Computed values

Ga5NP4 [R3m]
functional: MVS
remark: doubtful: the gap is so narrow that the bands may be inverted
conduction-band effective mass: 0.14 m₀

Pd3AuW2 [Pmm2]
functional: HSE03
calculated energy gap: 0.00 eV

MgLaSi [I4_1md]
functional: PET-OMAD-S (machine-learned potential)
formation energy from the elements: -0.40 eV/atom

AlSiP [P3m1], -4.5% biaxial strain in the (0001) plane
functional: DFT-PBEsol
calculated smallest direct gap: 1.815 eV

Zn2TiGe [P4/mmm]
functional: DFT-PBEsol
electronic DOS in a window of about ±0.2 eV centered on the Fermi energy: 0.331 states/eV per atom
⟨vF⟩: 6.052 10⁵ m/s
shear modulus (VRH average): 67.58 GPa
modulus of elasticity (Hill average): 170.4 GPa
single-crystal elastic constant C11: 215.1 GPa
single-crystal elastic constant C12: 83.45 GPa

Al2Sc6CN [Fm-3m], [111] axis strained uniaxially by -1.2%
functional: r2SCAN+rVV10
average volume per atom: 17.5 Å^3/atom

CaHgF4 [P4/mmm], 1 + 1 superlattice
functional: DFT-PBEsol
remark: doubtful
hole conductivity effective mass (directional harmonic mean): 4.734 m₀

GaPtRh2 [P4/mmm]
functional: r2SCAN+SOC
electronic DOS in a window of about ±0.2 eV centered on the Fermi energy: 0.740 states/eV per atom
⟨vF⟩: 4.033 10⁵ m/s

CrC2 [P6/mmm], in the unit cell of CrB2
functional: DFT-HSE06
remark: without LO-TO splitting
highest optical phonon frequency at Γ: 450 cm^-1

Cs2PbSe2O8 [R-3m]
functional: MACE-MPA-0 (machine-learned potential)
average volume per atom: 19.5 Å^3/atom

SrCO3 [R3m], -2.25% (11-20) biaxial strain
functional: DFT-PBEsol
calculated smallest direct gap: 4.663 eV

galena (PbS) [Fm-3m]
functional: r2SCAN+rVV10
maximum phonon frequency at Γ (simulation cell): 100.8 cm^-1

In4Sr3 [Immm]
functional: DFT-r2SCAN
remark: without LO-TO splitting
highest optical phonon frequency at Γ: 164 cm^-1

Hf2PbCaO6 [Imm2]
functional: DFT-HSE06
calculated energy gap: 4.49 eV

LiNbO3-type ZnGeO3 [R3c]
functional: r2SCAN+D3(BJ)-ATM
mean clamped-ion dielectric constant: 4.271
directionally averaged long-wavelength refractive index: 2.067
birefringence n∥ − n⊥ relative to the optic axis: -0.026

InGa2BSb3P [Cm], +2% biaxial strain in the (010) plane, other dimensions held
functional: DFT-PBEsol
remark: without LO-TO splitting
highest optical phonon frequency at Γ: 561 cm^-1

TaLaBa2O6 [C2/m], -1% (001) biaxial strain
functional: evGW0@r2SCAN
calculated smallest direct gap: 5.545 eV

HgCdMg2Te4 [I-4]
functional: DFT-HSE06
formation energy from the elements: -0.74 eV/atom

K2SiGeH6 [Pm]
functional: DFT-HSE06
calculated energy gap: 2.96 eV

GaAl2N2P [Cm]
functional: HSE12s
electronic DOS in a window of about ±0.4 eV centered on the Fermi energy: 0.042 states/eV per atom

Sr3AsBi [Pmmn]
functional: DFT-HSE06
calculated energy gap: 1.14 eV

In5P3AsSb [Cm], +1.5% (001) biaxial strain
functional: DFT-HSE06
calculated smallest direct gap: 0.560 eV

AgMgBa [I4/mmm]
functional: DFT-PBEsol
formation energy from the elements: -0.19 eV/atom

chalcopyrite CdSnAs2 [I-42d], -1.5% biaxial strain in the (100) plane
functional: HISS
calculated smallest direct gap: 0.668 eV
energy difference ΔE with respect to the unstrained lattice: 3.378 meV atom⁻¹
mean in-plane stress (negative in compression): -1.302 GPa
expt.: unstrained CdSnAs2 (I-42d): band gap 0.26 eV